DFT results

The (1 0 0) facet of BaAuZnGa2 (I-4m2, #119) (6.9 Å thick) was studied in N12, where its DOS within ~0.2 eV of E_F equals 0.628 states/eV per atom.
Within SG4, Cd substituting for Ga in TaPt9Ga2 (P4/mmm, #123) (1 out of 8) is found to have a DOS within ~0.4 eV of E_F of 0.446 states/eV per atom.
Within r2SCAN+D3(BJ)-ATM+SOC, the (1 1 0) facet of CaAuZn3 (Cmcm, #63) (20.5 Å thick) is found to have a DOS within ~0.2 eV of E_F of 0.442 states/eV per atom.
HfZr3Sb2P2 (P3m1) was studied in GGA-PBEsol, where its formation energy equals -1.2 eV per atom.
Ti3Fe2Al (P4/mmm) was studied in PBEsol+DMFT, where its largest lasting magnetic moment of any d shell in the paramagnetic regime equals 0.288 μB, its max. instantaneous d moment equals 1.698 μB and its QP mass enhancement equals 1.350.
SrCa2Zn2 (I4/mmm, #139) was studied in OFR2, where its DOS within ~0.4 eV of E_F equals 0.927 states/eV per atom.
Within vdW-DF-cx, the (010) surface of PtNi3Si4 (P21/m) (8.5 Å film) is found to have a DOS within ~0.2 eV of E_F of 0.326 states/eV per atom.
HgS (mercury sulfide) (C2, #5) was studied in PET-MAD-S 1.6+D3(BJ) (machine-learned potential), where its V/N equals 24 Å³ per atom. Experimentally, HgS (F-43m) has a volume of 25.05 Å³/atom (diffraction).
An ultrathin sheet of MgAl2Se4 (R-3m, #166) (number of layers: 2) was studied in rVV10, where its directional harmonic mean hole mass ⟨1/m_h*⟩⁻¹ equals 0.556 m0.
Within AM05, La6IrCoPt2 (R3) is found to have a DOS within ~0.4 eV of E_F of 0.777 states/eV per atom.
A (10-10)-cut slab of Cs2CaCdI6 (≈7 Å thick, I → Br substitution at the outermost I sites) was studied in HISS, where its calculated direct band gap equals 4.271 eV.
The (1 0 1) facet of Hf5Mn4Fe (P4/mmm, #123) (12.2 Å thick) was studied in GGA-PBEsol, where its DOS within ~0.2 eV of E_F equals 1.016 states/eV per atom, its spin polarization around the Fermi energy equals -35.68 % and its largest local magnetic moment (spin contribution) equals 3.646 μB.
Within HSE, a neutral Al vacancy defect (next to 4 Al and 10 Mo) in Mo4Al3 (I4/mmm, #139) (supercell of 35 atoms) is found to have a DOS within ~0.4 eV of E_F of 0.329 states/eV per atom.
Na substituting for Pb (site 2 of 7) in Pb7S3Se3Te (Cm) (1 in 21) was studied in r2SCAN-L (remark: doubtful: it includes the strain energy of another functional's geometry), where its substitution energy E_sub equals -0.5 eV.
Within r²SCAN, V6WO12 (R-3, #148) is found to have a DOS within ~0.4 eV of E_F of 0.296 states/eV per atom, a spin polarization around the Fermi energy of 99.84 % and a largest local magnetic moment (spin contribution) of 1.603 μB.
The (110) surface of YAg8 (I4/mmm) (12.4 Å film) was studied in r2SCAN+D3(BJ), where its DOS within ~0.2 eV of E_F equals 0.433 states/eV per atom.
Neutral Ga on the Cu site (site 2 of 5) in Cu14InGa (P4/mmm, #123) (32 atoms per supercell, pure elements as reference) was studied in r²SCAN, where its formation enthalpy equals -0.4 eV.
Within GAM, Cd substituting for Sc in Sc2HfIn (P4/mmm, #123) (1 out of 16) is found to have a DOS within ~0.4 eV of E_F of 0.896 states/eV per atom.
Within r²SCAN, P substituting for S (site 1 of 4) in Bi3InS6 (Cmc21, #36) (1 out of 24) is found to have a total spin moment per cell of 1 μB and a largest local magnetic moment (spin contribution) of 0.416 μB.
Ru substituting for Ti in 1T-TiS2 (P-3m1) (1 in 9) was studied in PBEsol+SOC (remark: doubtful: the moment doesn't fit the electron count, so bands are partly filled on this k-mesh), where its total spin moment per cell equals 0.939 μB, its largest local magnetic moment (spin contribution) equals 0.428 μB and its highest atom-resolved orbital moment m_L in absolute value equals 0.052 μB.
Within r2SCAN+rVV10, neutral Mo on the S site (site 2 of 4) in ZrTaMo2S8 (P-6m2, #187) (36 atoms per supercell, pure elements as reference) is found to have a formation enthalpy of 4.1 eV.
The (1 1 0) facet of TaW2Mo (Fm-3m, #225) (9.0 Å thick) was studied in r²SCAN, where its average nearest-neighbour interatomic distance equals 2.693 Å, its extent of the slab's atomic coordinates along the surface normal equals 6.797 Å and its minimum interatomic distance equals 2.673 Å.
Within SevenNet-l3i5 (machine-learned potential), a neutral As interstitial in AsP3 (R3) (36-atom cell, P-rich) is found to have a formation enthalpy of 1.1 eV.
A neutral Ti-on-Ir antisite in TiIrCuAl6 (P4mm) (36-atom cell, from the pure elements) was studied in HSE (remark: doubtful: it includes the strain energy of another functional's geometry), where its formation enthalpy equals 3.4 eV.